Calculated properties

crystal & symmetry & system & expt. & functional & remark & result \\
\hline
ideal beta-cristobalite GeO2 & - & at 1.5 GPa & - & WC & doubtful & hole mass (harmonic mean over directions) 1.889 m_e \\
Cd2ZnTe3 & Imm2 & - & - & bond-order (force field) & - & lowest optical phonon at the zone centre (negative if imaginary) 61.23 cm⁻¹ \\
B2 MgAg & Pm-3m & - & bulk modulus = 66.2 GPa (beta', single crystal, 250 K, from single-crystal elastic constants) & PW91 & - & bulk modulus 65 GPa \\
AsNbS4 & I-4 & - & - & MACE-MPA-0 (machine-learned potential) & - & volume 29.7 Å³/atom \\
Au2O & Pn-3m & - & - & PET-MAD-S 1.6 (machine-learned potential) & - & shear modulus (Hill average) 0.47 GPa; Young's modulus (Hill average) 1.41 GPa; elastic constant C11 107.0 GPa; elastic constant C12 106.5 GPa; elastic constant C44 0.75 GPa; Poisson's ratio (Hill average) 0.498 \\
Cd3Zn2S4Se & R3m & - & - & revPBE+D3(BJ) & - & formation energy -0.72 eV/atom \\
Fe3Co3Ga2C & P4mm & -1% biaxial strain in the (001) plane & - & DFT-PBE & - & lattice constant a 3.734 Å; lattice constant c 7.244 Å; density 8.153 g/cm³; mean distance to the nearest neighbour 2.184 Å; shortest distance from Co to its first shell of neighbours 1.867 Å; longest distance from Co to its first shell of neighbours 1.886 Å \\
4H-SiC & P63mc & started as P63mc (form 1) & SiC (3C, F-43m): smallest direct gap = 6.0 eV (298 K) & WC & - & theoretical smallest direct gap 3.270 eV \\
GaB3As2Sb2 & P3m1 & +0.8% uniaxial strain along [0001] & - & SevenNet-l3i5 (machine-learned potential) & - & energy relative to the unstrained cell 0.604 meV/atom; uniaxial stress, positive in tension 1.349 GPa \\
SiGeO4 & Cmmm & - & - & GW (G₀W₀@LDA) & - & theoretical smallest direct gap 5.002 eV \\
Cs4HfGeCl12 & R-3m & - & - & DFT-PBEsol & - & density 3.690 g/cm³; mean distance to the nearest neighbour 2.654 Å; lattice constant a 7.277 Å; lattice constant c 35.56 Å; mean distance from the Hf site to its 6 nearest neighbours 2.445 Å \\
WSSe & Cm & - & - & GFN1-xTB (tight binding) & - & hole mass (harmonic mean over directions) 0.641 m_e \\
CdMnSSe & P3m1 & spins ferromagnetic & - & PBE+D2 & doubtful: it includes the strain energy of another functional's geometry & formation energy -0.46 eV/atom \\
Sn6SSe3Te2 & Pm & on the lattice of Pb6SSe3Te2 & - & DFT-PBEsol & - & mean distance to the nearest neighbour 2.896 Å; mean distance from the Sn site to its 6 nearest neighbours 3.098 Å \\
SnSi3 & Fmm2 & +2% uniaxial strain along [001] & - & DFT-PBE & - & theoretical band gap 0.00 eV \\
HfNb3O8 & Cmmm & +0.8% uniaxial strain along [100] & - & DFT-PBEsol & - & density of states within about 0.4 eV of the Fermi level 0.535 states/eV per atom; energy relative to the unstrained cell 0.706 meV/atom; uniaxial stress, positive in tension 2.974 GPa \\
InGaAlP3 & Imm2 & - & - & revPBE & - & hole mass (harmonic mean over directions) 0.226 m_e \\
Sr2HfTiO6 & I4/m & +2.4% biaxial strain in the (110) plane, other dimensions held & - & PET-MAD-S 1.6 (machine-learned potential) & - & energy relative to the unstrained cell 18.50 meV/atom; mean in-plane stress, positive in tension 9.091 GPa \\
GaAlP2 & R3m & -1.5% biaxial strain in the (0001) plane & - & DFT-PBE & doubtful & mean electronic relative permittivity 11.82; long-wavelength refractive index (mean over directions) 3.438 \\
AsAlNSb & P3m1 & - & - & DFT-PBE & - & lowest optical phonon at the zone centre (negative if imaginary) -130.3 cm⁻¹ \\
cubic La2O3 & Ia-3 & - & La2O3 (C-form, Ia-3): optical gap = 5.6 eV (film, onset of strong absorption, UV absorption edge) & HSE06@PBE & - & theoretical band gap 5.13 eV \\
CdBrI & - & sheet, +0.8% biaxial strain in its plane & - & PBE0@PBE & - & theoretical smallest direct gap 4.334 eV \\
rhombohedral KIO3 & R3m & started as R3 & KIO3 (P1): optical gap = 4.02 eV (single crystal, 298 K, optical absorption edge) & HSE06@PBE & - & theoretical band gap 3.49 eV \\
K2SnO3 & Pnma & - & volume = 17.66 Å³/atom (diffraction) & MACE-MPA-0 (machine-learned potential) & - & volume 18.5 Å³/atom \\
ZrTaF6 & I4/mmm & - & - & DFT-PBEsol & - & theoretical band gap 0.00 eV \\
InBi & P4/nmm & +1.2% uniaxial strain along [001] & unstrained InBi (tetragonal PbO (B10) type, P4/nmm): a = 5 Å (X-ray diffraction) & DFT-PBE & - & lattice constant a 4.944 Å; lattice constant c 5.148 Å; density 8.544 g/cm³; mean distance to the nearest neighbour 3.157 Å; shortest distance from Bi to its first shell of neighbours 3.157 Å; longest distance from Bi to its first shell of neighbours 3.157 Å \\
B2 ZnTi & - & - & - & DFT-PBEsol & - & shear modulus (Hill average) 50.42 GPa; Young's modulus (Hill average) 133.5 GPa; elastic constant C11 145.7 GPa; elastic constant C12 116.8 GPa; elastic constant C44 108.2 GPa; Poisson's ratio (Hill average) 0.324 \\
HfPtSe2Te2 & P2/m & - & - & PBE+D3(BJ) & - & volume 25.0 Å³/atom \\
Si6CSn5 & Cm & +2.4% uniaxial strain along [100] & - & DFT-PBE & - & longest distance from Sn to its first shell of neighbours 3.222 Å; mean transverse strain -0.817 % \\
C14 TiMn2 & - & -1% biaxial strain in the (0001) plane & - & DFT (LDA) & - & density of states within about 0.4 eV of the Fermi level 1.236 states/eV per atom; energy relative to the unstrained cell 2.519 meV/atom; mean in-plane stress, positive in tension -3.841 GPa \\
KLaIrO4 & I4mm & - & - & DFT-r2SCAN & - & theoretical band gap 0.00 eV \\
In4AlPAs4 & Cm & -1% biaxial strain in the (010) plane & - & DFT-r2SCAN & - & lattice constant a 13.88 Å; lattice constant b 4.246 Å; lattice constant c 10.26 Å; density 5.159 g/cm³; mean distance to the nearest neighbour 2.536 Å; shortest distance from As to its first shell of neighbours 2.444 Å \\